When neutral B in an interstitial position (B_i) in hexagonal CaPtGa (No. 187) (simulation box of 36 atoms) is calculated with r²SCAN+SOC, the N(E) within ~0.4 eV of EF is 0.507 states/eV per atom.

We ran DD-RSH-CAM on a Re atom occupying a Mn lattice site (Re_Mn) in monoclinic NaMnO4 (sodium permanganate) (No. 14) (1/4 substitution) and found that its calculated widest band gap in the vicinity of the Fermi level is 6.025 eV and its calculated energy separation between the highest filled and lowest empty states is 6.025 eV.

We ran DFT-HSE06 on a neutral missing Mg atom (v_Mg) in trigonal Mg3Y3PdCuAl (No. 143) (27-site supercell, all Δμ = 0 relative to the elemental phases) (remark: doubtful: it includes the strain energy of another functional's geometry) and found that its defect formation enthalpy ΔHf is 1.7 eV.

When a neutral missing Mo atom (v_Mo) in D022 MoNi3 (molybdenum-rich, 36 atoms/cell) is calculated with PET-MAD-S 1.6 (machine-learned potential), the defect formation enthalpy ΔHf is 2.1 eV.

We ran HSEsol+SOC on CaPd2GeSi (I4mm) and found that its N(E) within ~0.2 eV of EF is 0.418 states/eV per atom.

When orthorhombic Co2Si (dicobalt silicide) (No. 62) is calculated with DFT-PBEsol, the unit-cell parameter a is 4.806 Å, the cell length b is 3.670 Å, the length of lattice vector c is 6.974 Å, the density ρ is 7.882 g cm⁻³, the mean distance to the closest neighbouring atom is 2.280 Å and the avg. distance from Si to its 10 NNs is 2.376 Å. In experiments on it, a = 4.918, b = 3.738, c = 7.109 Å (diffraction, on the paper's own axes) and the density is 7.28 g/cm³ (C37).

We ran DFT-r2SCAN on a neutral Cr vacancy (13-fold site) in Cr5Ir (P4/mmm) (24-atom cell) (remark: doubtful) and found that its N(E) within ~0.4 eV of EF is 0.596 states/eV per atom, its spin polarization near the Fermi level is 68.94 %, its total magnetic moment per cell is 6.805 μB and its highest spin magnetic moment among all atomic sites is 2.916 μB.

When a Nb atom occupying a Sn lattice site (Nb_Sn) in K2NiF4-type barium orthostannate (1/5 substitution) is calculated with PBEsol+DMFT, the maximum long-time d-shell magnetic moment in the paramagnetic phase is 0.935 μB and the maximum instantaneous local moment of a d shell is 1.500 μB.

We ran DFT-PBEsol on a neutral missing Fe atom (v_Fe) in orthorhombic RuFeIr4 (No. 47) (simulation box of 36 atoms) and found that its N(E) within ~0.4 eV of EF is 1.036 states/eV per atom, its spin polarization near the Fermi level is -2.90 %, its total magnetic moment per cell is 9.487 μB and its highest spin magnetic moment among all atomic sites is 2.249 μB.

When the tetragonal V4Mo5 (1 1 0) surface (No. 139) (slab thickness = 19.4 Å) is calculated with DFT-HSE06, the N(E) within ~0.2 eV of EF is 0.567 states/eV per atom.

When monoclinic TiSnS2Se2 (No. 8) is calculated with PBEsol+DMFT, the maximum long-time d-shell magnetic moment in the paramagnetic phase is 0.000 μB and the maximum instantaneous local moment of a d shell is 1.427 μB.

When an Ag atom occupying a Cd lattice site (Ag_Cd) in trigonal MgCdZn2S4 (No. 156) (1/4 substitution) is calculated with AM05 (remark: doubtful: it includes the strain energy of another functional's geometry), the energy of substitution is 1.9 eV.

We ran DFT-r2SCAN on the tetragonal Ti5Zn4Al (1 1 0) surface (No. 123) (slab thickness = 4.0 Å) and found that its magnetization M is 0.6 μ_B/atom.

We ran DFT-r2SCAN on the rhombohedral LaNi2In (11-20) surface (No. 166) (slab thickness = 11.1 Å) and found that its work function φ is 3.6 eV.

We ran DFT-HSE06 on the rhombohedral Zr2Nb2CN3 (11-20) surface (No. 160) (slab thickness = 4.8 Å) and found that its calculated energy gap is 0.0 eV.

When orthorhombic YbMgGe (No. 62) is calculated with DFT-r2SCAN (remark: doubtful), the E_f is -0.7 eV per atom.